DFT results

| Compound | Symmetry | System | Method | Remark | Result | experimental value |
|---|---|---|---|---|---|---|
| orthorhombic Sc$_{2}$S$_{2}$Se | Immm | sheared by +4.5% between the [001] and [100] axes | SCAN+rVV10 | - | energy relative to the unstrained cell 6.341 meV/atom; shear stress 2.077 GPa | - |
| hexagonal PuF$_{3}$ (plutonium trifluoride) | P6$_{3}$/mmc | - | SevenNet-l3i5 (machine-learned potential) | - | volume 13.4 Å³ per atom | - |
| orthorhombic RbGaTe$_{2}$ | Ama2 | - | HSE06 | - | calculated smallest direct gap 2.142 eV; hole mass (harmonic mean over directions) 0.767 m_e | - |
| tetragonal HfTiPd$_{2}$Ge$_{4}$ | P4mm | - | HISS | - | lowest optical phonon at the zone centre (negative if imaginary) 83.90 cm⁻¹ | - |
| trigonal ZrTiSe$_{2}$Te$_{2}$ | P$\bar{3}$m1 | - | optB88-vdW | doubtful: it includes the strain energy of another functional's geometry | formation energy -1.10 eV per atom | - |
| trigonal WSSe | P3m1 | biaxially strained by +1.5% in the (0001) plane | HSE06+D3 | - | calculated smallest direct gap 0.962 eV; hole mass (harmonic mean over directions) 0.747 m_e; energy relative to the unstrained cell 7.180 meV/atom; mean in-plane stress, positive in tension 4.032 GPa | WSSe (alloy, P63/mmc): optical gap = 1.77 eV (1 layer, micro-photoluminescence peak) |
| triclinic C$_{14}$H$_{18}$Br$_{2}$N$_{2}$Pd | P$\bar{1}$ | - | r2SCAN+D3(BJ) | doubtful | mean electron effective mass 5.81 electron masses | - |
| orthorhombic Hf$_{3}$Pt | Cmcm | - | r2SCAN | - | volume 20.6 Å³ per atom | - |
| cubic BaTiO3 | Pm-3m | -2.4% biaxial strain in the (001) plane, other dimensions held | r2SCAN | - | mean electron effective mass 0.61 electron masses | unstrained BaTiO3 (P4mm): electron mass = 6.5 m_e |
| Mn2Li3Au3 | Pmmm | - | MACE-MPA-0 (machine-learned potential) | not the ground state | shear modulus (Hill average) 22.66 GPa; Young's modulus (Hill average) 60.94 GPa; Poisson's ratio (Hill average) 0.345; longitudinal speed of sound in a polycrystal 3.203 km/s; transverse speed of sound in a polycrystal 1.560 km/s; elastic Debye temperature 206.7 K | - |
| tetragonal AgSbS$_{2}$ (silver antimony sulfide) | I4$_{1}$/amd | - | r2SCAN | - | energy relative to the C2/c structure 76.24 meV/atom | - |
| trigonal WTi$_{2}$S$_{6}$ | P$\bar{3}$1m | - | SCAN | - | volume 18.4 Å³ per atom | - |